Calculated properties

Formula; Symmetry; System; Theory; Remark; Result; expt.
silicon(IV) oxide; No. 2; substitutional Pt impurity at the Si site (site 1 of 2), 1 of 12 replaced; DD-RSH-CAM; doubtful; calculated maximum gap around the Fermi energy 4.994 eV; undoped SiO2 (quartz, P3121): band gap = 9.0 eV (approximate)
Zn2Cd4STe5; No. 8; -; GGA-PBEsol; -; "calculated maximum gap around the Fermi energy 0.575 eV; calculated gap between the highest occupied and lowest unoccupied levels 0.575 eV"; -
double perovskite cesium sodium lanthanum chloride; -; neutral Cs vacancy, periodic cell with 30 atoms; GGA-PBEsol; doubtful: the moment doesn't fit the electron count, so bands are partly filled on this k-mesh; "calculated maximum gap around the Fermi energy 4.940 eV; calculated gap between the highest occupied and lowest unoccupied levels 0.000 eV"; -
TiZrBa2O6; No. 225; -; HSE06 hybrid DFT; -; "calculated maximum gap around the Fermi energy 3.847 eV; calculated gap between the highest occupied and lowest unoccupied levels 3.847 eV"; TiZrBa2O6 (alloy, Pm-3m): band gap = 3.3 eV (diffuse reflectance)
monoclinic gallium sesquioxide; -; substitutional Hf impurity at the Ga site (6-fold site), 1 of 12 replaced; HSE06 hybrid DFT; -; "calculated maximum gap around the Fermi energy 3.834 eV; calculated gap between the highest occupied and lowest unoccupied levels 0.000 eV"; undoped Ga2O3 (C2/m): band gap = 4.9 eV (bulk)
CsH5P2O8; No. 2; neutral O vacancy (site 8 of 8), periodic cell with 32 atoms; GW (G₀W₀@PBE); -; "calculated maximum gap around the Fermi energy 8.601 eV; calculated gap between the highest occupied and lowest unoccupied levels 8.601 eV"; -
SnTiHfS6; -; two-dimensional structure; SG4; -; "calculated maximum gap around the Fermi energy 0.505 eV; calculated gap between the highest occupied and lowest unoccupied levels 0.505 eV"; -
AlGaHgS3Se; No. 1; neutral Ga vacancy, periodic cell with 35 atoms; DFT-LDA; -; "calculated maximum gap around the Fermi energy 0.996 eV; calculated gap between the highest occupied and lowest unoccupied levels 0.128 eV"; -
Ac2FeN3; Immm; O substituting for N (next to 2 Fe), 1 in 18; HSE06 hybrid DFT; -; "calculated maximum gap around the Fermi energy 0.691 eV; calculated gap between the highest occupied and lowest unoccupied levels 0.000 eV"; -
Sn2ZrS3Se3; No. 156; substitutional As impurity at the S site (site 3 of 3), 1 of 12 replaced; r2SCAN-L; -; "calculated maximum gap around the Fermi energy 0.524 eV; calculated gap between the highest occupied and lowest unoccupied levels 0.000 eV"; -
BaPbHf2O6; Amm2; Nb substituting for Hf, 1 in 6; HSE06 hybrid DFT; -; "calculated maximum gap around the Fermi energy 4.178 eV; calculated gap between the highest occupied and lowest unoccupied levels 0.000 eV"; -
wolframite-type magnesium wolframate; -; -; r2SCAN+rVV10; -; "calculated maximum gap around the Fermi energy 3.795 eV; calculated gap between the highest occupied and lowest unoccupied levels 3.795 eV"; band gap = 4.06 eV (wolframite, monoclinic)